Computed values

Crystal, Symmetry, System, Functional, Remark, Result, experimental value
PbMgO2, -, sheet, PBE0@PBE, -, electron affinity 1.6 eV, -
trigonal intermetallic TiAl2NbCo8, No. 156, -, SevenNet-l3i5 (machine-learned potential), -, volume 12 Å³/atom, -
tetragonal barium zirconium lead oxide Ba2ZrPbO6, No. 123, -, r²SCAN+rVV10, -, calculated band gap 1.6 eV, -
Li5Ta4O8, F-43m, -, DFT (PBE), "doubtful: the cells may differ in a second way, such as a distortion that only some of them made, so their differences needn't come from the stated change", volume 10 Å³/atom, -
trigonal scandium indium gallium sulfide ScInGa2S6, No. 164, -, DFT (PBEsol), -, mean electron effective mass 0.23 m_e, -
tetragonal strontium hafnium titanium oxide Sr3HfTiO7, No. 107, uniaxial strain ∥ [001]: +0.75%, MACE-MPA-0 (machine-learned potential), -, volume 14 Å³/atom, -
B2 LaAg, -, -, DFT (r2SCAN), -, volume 28 Å³/atom, volume = 26.58 Å³/atom (diffraction)
CuGeSb2S5, P3m1, "+1% biaxial strain in the (0001) plane, other dimensions held", rev-vdW-DF2, -, mean distance to the nearest neighbour 2.626 Å; shortest distance from S to its first shell of neighbours 2.516 Å; longest distance from S to its first shell of neighbours 2.887 Å, -
BC2N, P2221, -, SevenNet-0 (machine-learned potential), -, volume 6 Å³/atom, -
orthorhombic indium gallium aluminum phosphide InGaAlP3, No. 44, -2% (001) biaxial strain, GFN1-xTB (tight binding), -, "energy relative to the unstrained cell 5.676 meV/atom; mean in-plane stress, positive in tension -2.006 GPa", -
tetragonal HfTiGe2O8, No. 119, -, DFT (PBE), -, volume 11 Å³/atom, -
rhombohedral SnSi4Ge5, No. 160, -1% (0001) biaxial strain, DFT (LDA), doubtful, density of states within about 0.2 eV of the Fermi level 0.074 states/eV per atom, -